First-principles data

GGA-PBE gives SrScCuS$_3$ in Cmcm, #63 an E$_f$ of -1.61 eV/atom.
GGA-PBE predicts that a sheet of Ge2S3Se (remark: doubtful) has an ionization potential (IP) of 6.13 eV.
GGA-PBE gives VTaO$_4$ in Cmmm, #65 a N(E) within ~0.2 eV of E$_F$ of 0.515 states/eV per atom, a spin polarisation in the vicinity of the Fermi level of 94.56 %, a highest spin moment of any atom of 1.755 Bohr magnetons and an energy per atom referenced to the Cmc21 structure of -146.8 meV per atom.
GGA-PBEsol predicts that In$_2$AlNAs$_2$ in Imm2, #44 (shear strain of +1.2% between the [001] and [010] directions) has a N(E) within ~0.2 eV of E$_F$ of 0.094 states/eV per atom, an E$_{strained}$ − E$_{unstrained}$ of 0.367 meV per atom and a shear stress of 0.459 GPa.
r2SCAN+rVV10 gives PbSi5C5Sn in P3m1 (remark: doubtful: it includes the strain energy of another functional's geometry) an E$_f$ of -0.15 eV/atom.
r²SCAN gives HfSiC$_2$ in P3m1, #156 (remark: doubtful) a direction-averaged hole mass m$_h$ (harmonic mean) of 0.901 m_0.
PET-OMat-S+D3(BJ) (machine-learned potential) gives Al$_4$AsSb$_3$ in R3m, #160 (+3% (0001) biaxial strain) a V/N of 28.7 Å3/atom.
LDA gives In3ScO6 in R-3 (R-3 order with 50% unlike pairs) (remark: doubtful: it includes the strain energy of another functional's geometry) an E$_f$ of -2.41 eV/atom.
MACE-MPA-0 (machine-learned potential) gives NbV in Cmmm, #65 (-1.2% (010) biaxial strain) an E$_{strained}$ − E$_{unstrained}$ of 3.458 meV per atom and an average in-plane stress (tensile positive) of -3.082 GPa.
GGA-PBEsol predicts that ZrGeSi in C2/c, #15 has an E$_f$ of -0.64 eV/atom.
GGA-PBEsol predicts that NbWAsP3 in Cm (+2.4% biaxial strain in the (001) plane) has a V/N of 15.9 Å3/atom.
PET-OMat-S+D3(BJ) (machine-learned potential) predicts that 1T-tin diselenide (-1% (0001) biaxial strain) has a minimum optical phonon frequency ω$_{min}$ at the Γ point (imaginary modes negative) of 116.5 cm-1.
GFN1-xTB (tight binding) gives NbSi$_5$C$_3$Ge$_3$ in P3m1, #156 a N(E) within ~0.4 eV of E$_F$ of 0.536 states/eV per atom.
HSE06@PBE predicts that MoWO$_6$ in P4mm, #99 (+3% strain along [100], no Poisson relaxation) has a calculated E$_g$ (direct) of 1.772 eV.
GGA-PBEsol predicts that CSi$_2$O$_6$ in C2, #5 has a calculated E$_g$ (direct) of 6.147 eV.
LDA gives diamond cubic Si in Fd-3m (remark: without LO-TO splitting) a highest-frequency Γ mode without LO–TO splitting of 520 cm-1. In experiments on Si (Fd-3m), the highest zone-centre phonon is 520 cm⁻¹ (diamond cubic, single crystal, micro-Raman).
LDA (VWN) predicts that iron (Fe) in Fm-3m, #225 (remark: doubtful) has a N(E) within ~0.2 eV of E$_F$ of 1.640 states/eV per atom and an average band velocity magnitude at E$_F$ of 3.738 10⁵ m/s.
r²SCAN gives Ag2In in Cm (+2.4% biaxial strain in the (001) plane) a maximum distance from In to its first-shell neighbors of 3.228 Å and an out-of-plane strain ε$_⊥$ for the (001) orientation of -2.368 %.
GGA-PBE gives aluminum antimonate (AlSbO$_4$) in P2$_1$, #4 (under 1.5 GPa) a V/N of 17.9 Å3/atom.
PET-OMat-S (machine-learned potential) predicts that Mg$_5$SSe$_3$Te in Imm2, #44 has a Hill shear modulus of 15.29 GPa, an isotropic Young's modulus in the Voigt–Reuss–Hill (VRH) scheme of 41.11 GPa, a Hill-averaged Poisson ratio of 0.344, a longitudinal acoustic velocity (polycrystalline average) of 4.539 km/s, an isotropic aggregate V$_S$ of 2.211 km/s and a Debye temperature (elastic) of 245.0 K.
r²SCAN gives CuGaSSe in Pmm2 (on the lattice of CuInSSe) a nearest-neighbor distance averaged over all atoms of 2.418 Å and a mean distance d$_{avg}$ of the 4 nearest atoms from the Ga site of 2.467 Å.
MACE-MPA-0 (machine-learned potential) gives B4P2AsSb in Pmm2 (+2% uniaxial strain along [001]) (remark: without LO-TO splitting) a highest-frequency Γ mode without LO–TO splitting of 540 cm-1.
r²SCAN predicts that aluminum niobate (AlNbO$_4$) in P2$_1$/c, #14 (remark: doubtful) has an electron effective mass m* of 1.14 m_0.
GGA-PBE gives lead telluride (PbTe) in P6$_3$/mmc, #194 (-3% (0001) biaxial strain) an out-of-plane strain ε$_⊥$ for the (0001) orientation of 2.651 %.
rev-vdW-DF2 predicts that SbB$_3$N$_4$ in P-6m2, #187 (keeping the AlB$_3$N$_4$ lattice) has a N(E) within ~0.2 eV of E$_F$ of 0.097 states/eV per atom.
revPBE gives HgMgC$_2$O$_6$ in R-3, #148 (remark: doubtful: it includes the strain energy of another functional's geometry) an E$_f$ of -1.45 eV/atom.
rSCAN predicts that potassium tetrafluoropalladate(II) (K$_2$PdF$_4$) in I4/mmm, #139 (remark: doubtful: it includes the strain energy of another functional's geometry) has an E$_f$ of -2.30 eV/atom.
GGA-PBE predicts that LiBPbO$_4$ in I-4, #82 has a Debye temperature (elastic) of 355.4 K.
vdW-DF-C09 gives ReRh in P4/mmm, #123 (+1% [110] uniaxial strain) a calculated E$_{gap}$ of 0.00 eV.
PET-OMat-S (machine-learned potential) predicts that InGaP$_2$ in Cm, #8 (+0.5% (001) biaxial strain) has an E$_{strained}$ − E$_{unstrained}$ of 0.454 meV per atom and an average in-plane stress (tensile positive) of 0.605 GPa.
Tersoff (force field) predicts that Ge$_4$Si in Imma, #74 (-1% (010) biaxial strain) has an E$_{strained}$ − E$_{unstrained}$ of 2.581 meV per atom and an average in-plane stress (tensile positive) of -1.903 GPa.
PBE+D3(BJ) gives Sn$_2$S$_3$Te in P3m1, #156 a V/N of 24.4 Å3/atom.